Calculated properties

LiBO2 (lithium metaborate) in I-42d by DD-r²SCANH -> calculated band gap 11.4 eV; vs experiment: LiBO2 (P21/c): optical gap 7.56 eV (vacuum-UV transmission cutoff)
ScCoH6 in R-3m by r2SCAN -> density 3.548 g/cm³, mean distance to the nearest neighbour 1.588 Å, lattice constant a 4.077 Å, lattice constant c 10.72 Å, mean distance from the Sc site to its 12 nearest neighbours 2.245 Å
TiRhAs in P-62m by LDA (VWN) -> density of states within about 0.2 eV of the Fermi level 0.633 states/eV per atom
zinc-blende InSb in F-43m by mBJ -> calculated band gap 0.3 eV; vs experiment: band gap 0.18 eV (cubic, 300 K)
SnPbS2 in Pm by r²SCAN0+SOC (remark: doubtful: the cells may differ in a second way, such as a distortion that only some of them made, so their differences needn't come from the stated change) -> calculated smallest direct gap 1.800 eV
TaFeRu2 in P4/mmm by PBEsol -> density of states within about 0.4 eV of the Fermi level 1.080 states/eV per atom, spin polarisation near the Fermi level -25.23 %, highest zone-centre vibration of the computed cell 241.5 cm⁻¹, largest spin moment on one atom 1.795 μB
Zn2OS in Pmmn by r²SCAN+rVV10 -> hole mass (harmonic mean over directions) 0.589 m_e
Li2Ba2PAs in P-6m2 by r2SCAN (remark: doubtful) -> mean electron mass 0.30 m_e
Sr2MnPbTe4 in P2/m, with the lattice vectors of Sr2CaPbTe4 by PBEsol -> net moment 0.6 μB/atom
Co3N in P6322, -2.25% biaxial strain in the (11-20) plane, other dimensions held by PBEsol -> density of states within about 0.2 eV of the Fermi level 1.198 states/eV per atom, spin polarisation near the Fermi level -34.22 %, largest spin moment on one atom 0.735 μB, energy relative to the unstrained cell 17.89 meV/atom, mean in-plane stress, positive in tension -14.65 GPa
CsKH2I4 in I422, at 2 GPa by HSE06 (remark: without LO-TO splitting) -> top optical phonon 759 cm-1
rutile plumbic oxide, uniaxial strain ε = +0.75% along [100] by r²SCAN+rVV10 -> energy relative to the unstrained cell 0.082 meV/atom, uniaxial stress, positive in tension 0.364 GPa